Compound	Symmetry	Case	experiment	Method	Result
Sr3LuBi3	P213	temperature: 600, bands: hse06, carriers: holes, doping: 19	-	AMSET without the carriers' screening of phonons (r²SCAN's bands fitted to HSE06's, with spin-orbit coupling)	Seebeck coefficient calculated with AMSET at 600 K and a hole concentration of 10¹⁹ cm⁻³ 229 μV/K; AMSET-calculated p-type power factor maximized over carrier concentration at 600 K 8.4 μW/(cm K²); doping-optimised p-type AMSET power factor along the most favourable axis at 600 K 8.4 μW/(cm K²); AMSET p-type PF_best/PF_worst at 600 K and the optimal doping for the best axis 1.0; maximum p-type thermoelectric figure of merit at 600 K (assumed κL) 0.38
AuCu3-type ScGa3	-	-	-	phonons alone in r²SCAN, at 300 K	r2SCAN electron mean free path at 300 K 8.2 nm
Y2InGa3O9	P63cm	-	-	DFT (r2SCAN)	mass per unit volume 5.95 g/cm^3; decomposition energy (negative if stable) 66 meV atom⁻¹; atomisation energy per atom 5.61 eV per atom
BeGeN2	Pmc21	-	-	DFT (r2SCAN)	lattice thermal conductivity along the most conductive direction at 300 K (BTE, r2SCAN) 127.39 W/(m K)
Cs2TlCuGeTe4	P212121	-	-	DFT (r2SCAN)	theoretical energy gap 0.68 eV
LiGaGe2N4	I-4	temperature: 300	-	Boltzmann equation in PET-MAD, on a structure that the potential relaxed and DFT didn't	isotropic average of the lattice thermal conductivity κl at 300 K from MLP-based BTE calculations 69.50 W/(m K); maximum directional lattice thermal conductivity κ_lat at T = 300 K (BTE with MLIP force constants) 75.88 W/(m K); Boltzmann-transport lattice thermal conductivity κl along the poorest-conducting direction at 300 K from a machine-learned force field 66.31 W/(m K); lattice thermal conductivity anisotropy ratio κ_max/κ_min at 300 K (BTE, machine-learned potential) 1.14; MLIP-BTE average κ_lat at 300 K with no isotope scattering 78.96 W/(m K); average fractional linewidth Γ/ω at T = 300 K from the phonon BTE with an ML potential 0.33 %
SmMnGa	Pnma	double counting: fixed, bands: r2scan, kelvin: 600	-	r²SCAN+DMFT at 600 K with a fixed double counting, paramagnetic, with an assumed rate for phonons	dc resistivity ρ at T = 600 K (DMFT) 234 uOhm cm; DMFT thermopower in the paramagnetic state at 600 K -1 μV/K
MgMoSeO6	P21212	-	-	DD-r²SCANH with spin-orbit coupling	DD-r²SCANH direct–fundamental gap difference Eg,dir − Eg 0.05 eV
CaGa3AlThN6	P1	-	-	DFT (PBEsol)	mass per unit volume 6.17 g/cm^3
Sn4Sb	C2/m	(40-1) surface	-	DFT (r2SCAN)	E_surf 0.33 J m-2
Sc4Ir7Ge6 (111)	Im-3m	-	-	DFT (r2SCAN)	E_surf 1.84 J m-2
Be3WN4	Pmn21	-	-	hybrid DFT (HSE06)	net magnetic moment μ 0.00 μB per atom
Nb5SiSb2	I4/mcm	gap: HSE06, wavelength: 193, period: 100, width: 30, height: 150	-	Meep, on r²SCAN+rVV10	WGP extinction ratio at 193 nm 27.7 dB; optical transmission through the wire-grid polarizer (WGP) at 193 nm 29 %
Ag2Bi4O6(CO3)	Fmm2	-	-	optB86b-vdW	theoretical energy gap 1.18 eV
VO2 (210)	I4/m	-	-	DFT (r2SCAN)	E_surf 0.50 J m-2
NaLa2BiTeSe	P-3m1	wavelength: 248	-	hybrid DFT (HSE06)	refractive index n at 248 nm from the HSE06 band structure 2.45; birefringence at 248 nm from the HSE06 band structure 0.255
BaLaPd2O4	P4/mmm	-	-	DFT (r2SCAN)	reflectivity difference ΔR between polarisations at λ = 633 nm 6 points; a* − b* -4.0
RbB4N4	P-6m2	-	-	r²SCAN+rVV10, for the best-conducting or the mean polarisation	photon energy for an interband contribution of 1 to the imaginary permittivity (light polarized along the best-conducting direction or polarization-averaged) 5.23 eV; lowest plasmon excitation energy (polarization-averaged or polarized along the best-conducting direction) 1.75 eV
ordered Hg0.25Cd0.25Zn0.5S	I-42m	-	-	G₀W₀@r²SCAN (with r²SCAN's spin-orbit coupling added)	theoretical Eg^dir (G0W0+SOC) 2.20 eV; theoretical direct QP gap minus fundamental QP gap (G_0W_0, SOC included) 0.00 eV
BeB2O4	R-3	-	-	fully quasi-harmonic phonons in HSE06 (with r²SCAN's k-mesh correction)	directionally averaged coefficient of linear thermal expansion at 300 K from HSE06 within the full quasiharmonic approximation 2.6 ×10⁻⁶ K⁻¹
3R-CaSi2 (10-11)	-	-	-	r²SCAN+rVV10	vacuum work function 4.17 eV
BaB2C8	P21/c	-	-	hybrid DFT (HSE06)	theoretical energy gap 0.77 eV
CoTe2	Pnma	-	CoTe2 (Pnnm): volume 21.60 Å³/atom (diffraction)	DFT (r2SCAN)	volume per atom 22.3 Å3/atom
HgTi2O5	P-1	gap: HSE06, wavelength: 589, thickness: 500	-	r²SCAN with independent particles and HSE06's gap	polarization anisotropy of the absorption onset 0.12 eV; optical absorption coefficient α at 589 nm 0.00 per μm; theoretical maximum solar cell efficiency for a film 500 nm thick 0.0 %; electronic contribution to the relative permittivity at the independent-particle level 4.90; Abbe's number 22.4